formula & symmetry & case & observed & method & remark & result \\
\hline
InNi$_{3}$ & Pm$\bar{3}$m & +2.4% [001] uniaxial strain & - & MACE-MPA-0 (machine-learned potential) & - & volume 13.2 Å³/atom \\
MnScCsCl$_{6}$ & P312 & - & - & r2SCAN+rVV10 & - & volume 31.4 Å³/atom \\
Cd$_{2}$Mg$_{4}$TeSe$_{5}$ & P1 & - & - & DFT (PBEsol) & - & calculated smallest direct gap 1.598 eV \\
Ge$_{3}$P$_{4}$ & P$\bar{4}$3m & constrained to the Si$_{3}$P$_{4}$ lattice & - & DFT (PBEsol) & - & density of states within about 0.2 eV of the Fermi level 0.131 states/eV per atom \\
Hg$_{4}$MgSSe$_{4}$ & R3m & - & - & HSE06 hybrid DFT & - & volume 28.1 Å³/atom \\
NiK$_{4}$Sb$_{2}$S$_{8}$ & P$\bar{1}$ & - & - & DFT-LDA & - & calculated band gap 0.78 eV \\
In$_{3}$Hg$_{2}$Au$_{3}$Te$_{8}$ & P$\bar{4}$ & - & - & r2SCAN+rVV10+SOC & - & calculated band gap 0.00 eV \\
Cd6S2SeTe3 & P3m1 & - & - & Stillinger-Weber (force field) & - & bulk modulus 48 GPa \\
GaInAg$_{2}$Se$_{4}$ & I$\bar{4}$ & - & - & PBE0 & - & lowest optical phonon at the zone centre (negative if imaginary) 30.59 cm⁻¹ \\
Pd$_{2}$TiHf$_{3}$ & P4mm & under biaxial strain of -1.6% in the (001) plane & - & TM & - & density of states within about 0.2 eV of the Fermi level 0.688 states/eV per atom; energy relative to the unstrained cell 3.196 meV/atom; mean in-plane stress, positive in tension -1.725 GPa \\
PbSi$_{3}$C$_{3}$Sn & Pm & - & - & HSE06 hybrid DFT & - & formation energy 0.57 eV/atom \\
A15 AlMo$_{3}$ & - & - & - & AM05 & - & volume 14.9 Å³/atom \\
ZnHgCd$_{2}$Se$_{3}$S & Pmm2 & under biaxial strain of -1.2% in the (001) plane & - & DFT (PBEsol) & without LO-TO splitting & highest zone-center phonon 270 cm-1 \\
Rb2NbF4 & Fmmm & - & - & WC & doubtful: it includes the strain energy of another functional's geometry & formation energy -2.50 eV/atom \\
L21 InCu$_{2}$Sc & - & under biaxial strain of +1% in the (001) plane & unstrained InCu2Sc (Fm-3m): volume = 16.09 Å³/atom (diffraction) & MS-PBEl & - & volume 16.3 Å³/atom \\
CdHf$_{5}$ & P4/mmm & +1% [100] uniaxial strain & - & r2SCAN meta-GGA & without LO-TO splitting & highest zone-center phonon 144 cm-1 \\
GaInNAs & Pmn21 & -2% biaxial strain in the (001) plane & - & DFT (PBEsol) & - & lowest optical phonon at the zone centre (negative if imaginary) 64.89 cm⁻¹ \\
NbW$_{2}$Ta$_{3}$ & P4/mmm & - & - & SevenNet-l3i5 (machine-learned potential) & - & lowest optical phonon at the zone centre (negative if imaginary) 60.17 cm⁻¹ \\
Mn$_{4}$CP & I422 & - & - & DFT (PBEsol) & - & formation energy -0.07 eV/atom \\
Hg$_{2}$SiSeS$_{3}$ & P1 & - & - & DFT (PBEsol) & - & electron effective mass 0.17 m_e \\
AlAg$_{2}$F$_{5}$ & Immm & - & - & PET-MAD-S 1.6 (machine-learned potential) & - & lowest optical phonon at the zone centre (negative if imaginary) 80.14 cm⁻¹ \\
PbHfO$_{3}$ (lead hafnate) & R$\bar{3}$ & - & PbHfO3 (Pbam): volume = 14.10 Å³/atom (100 K, diffraction) & optB88-vdW & - & volume 16.2 Å³/atom \\
KCsBr$_{2}$ & Fm$\bar{3}$m & constrained to the RbKBr$_{2}$ lattice & - & r2SCAN meta-GGA & - & static dielectric constant 7.0 \\
RbFrSe$_{3}$S & Cm & - & - & HSE06 hybrid DFT & doubtful: it includes the strain energy of another functional's geometry & energy of mixing from FrRbSe4 and FrRbS4 in the C2/m structure 11.51 meV/atom \\
SnZnCu$_{2}$O$_{4}$ & C2/m & - & - & r2SCAN meta-GGA & - & formation energy -1.26 eV/atom \\
AgW$_{4}$ & I4/mmm & - & - & MACE-MPA-0 (machine-learned potential) & without LO-TO splitting & highest zone-center phonon 159 cm-1 \\
PbSrCs$_{2}$Cl$_{6}$ & Fm$\bar{3}$m & - & - & HSE06 hybrid DFT & - & calculated smallest direct gap 5.308 eV \\
LuAgO2 & P63/mmc & - & - & mBEEF & - & formation energy -2.50 eV/atom \\
PtPdSe$_{2}$ & Pmmm & - & - & MS-PBEl & - & volume 21.7 Å³/atom \\
Ga$_{2}$In$_{2}$Zn$_{4}$SrBa & Amm2 & - & - & PET-OMat-S (machine-learned potential) & - & formation energy -0.31 eV/atom \\
YAuTe$_{2}$ & R3m & - & - & vdW-DF-C09 & - & density of states within about 0.2 eV of the Fermi level 0.560 states/eV per atom; mean Fermi velocity 1.960 10⁵ m/s \\
GaIn$_{2}$Cd$_{3}$P$_{3}$Se$_{3}$ & Cm & at p = 3 GPa & - & r2SCAN meta-GGA & - & volume 24.9 Å³/atom \\